InGa6As7 (R3m)
functional: DFT (r2SCAN)
electron effective mass: 0.04 m_e

NbTa₂AsP₂ (Amm2), -2% uniaxial strain along [001]
functional: MACE-MPA-0 (machine-learned potential)
remark: without LO-TO splitting
highest zone-center phonon: 301 cm-1

Al₄GaBAs₆ (Cm)
functional: GAM
volume: 22.2 Å³/atom

BeHgS2 (I-42d)
functional: DFT-PBEsol
bulk modulus: 77 GPa

Sr₆SiGeO₂ (Imm2), at 0.5 GPa
functional: rev-vdW-DF2
remark: doubtful: the cell isn't fully relaxed
volume: 25.7 Å³/atom

HgSnS₂ (P3̄m1)
functional: DFT (r2SCAN)
lattice constant a: 3.657 Å
lattice constant c: 9.225 Å
density: 5.958 g/cm³
mean distance to the nearest neighbour: 2.845 Å

SnSi₄Ge₂C₃ (Cm)
functional: PET-MAD-S 1.6 (machine-learned potential)
formation energy: 0.29 eV/atom

PtZrGe (F4̄3m), at 6 GPa
functional: rMGGAC
calculated smallest direct gap: 2.078 eV

HfGeO4 (I-4m2)
functional: DFT-PBEsol
volume: 12.3 Å³/atom
lab value: HfGeO4 (I41/a): volume = 10.34 Å³/atom (diffraction)

Al₄RhCu₃ (Im3̄m)
functional: DFT (r2SCAN)
density: 6.414 g/cm³
mean distance to the nearest neighbour: 2.565 Å
lattice constant a: 5.924 Å
mean distance from Rh to its 8 nearest neighbours: 2.565 Å
mean distance from Cu to its 8 nearest neighbours: 2.565 Å

Zn₂Ca₃Sr (P4mm)
functional: DFT (r2SCAN)
density of states within about 0.2 eV of the Fermi level: 0.779 states/eV per atom
Drude plasma energy (mean over directions): 4.078 eV
Drude plasma energy (in the basal plane): 4.134 eV
Drude plasma energy (along c): 3.964 eV
resistivity times mean free path, ρλ (mean over directions): 17.16 10⁻¹⁶ Ω m²
resistivity times mean free path, ρλ (in the basal plane): 16.79 10⁻¹⁶ Ω m²

Ta₂ZrC (P6₃/mmc), on the lattice of ZrW2C
functional: hybrid DFT (HSE06)
calculated band gap: 0.00 eV